First-principles data

YAlSi [Cmcm]
functional: AM05
volume per atom: 21.0 Å^3/atom
expt.: volume = 19.57 Å³/atom (diffraction)

cubic AgAl [P213, cubic]
functional: SevenNet-l3i5 (machine-learned potential)
volume per atom: 16.9 Å^3/atom
expt.: AgAl (R-3m): volume = 17.18 Å³/atom (diffraction)

TiNbV4 [F-43m]
functional: HSE12s
volume per atom: 14.5 Å^3/atom

tetragonal Hf5Hg [P4/mmm, tetragonal]
functional: MS2
volume per atom: 21.1 Å^3/atom

orthorhombic TiNb2Mo3 [Cmmm, orthorhombic]
functional: DFT-r2SCAN
volume per atom: 16.4 Å^3/atom

TaIrNiAl [R3m]
functional: DFT-HSE06
volume per atom: 14.2 Å^3/atom

tetragonal ScPt2Sn [I4/mmm, tetragonal]
functional: rev-vdW-DF2
volume per atom: 18.2 Å^3/atom
expt.: ScPt2Sn (Fm-3m): volume = 17.28 Å³/atom (diffraction)

Mg3AgAl3Ge2 [P-62m]
functional: DFT-r2SCAN
volume per atom: 18.1 Å^3/atom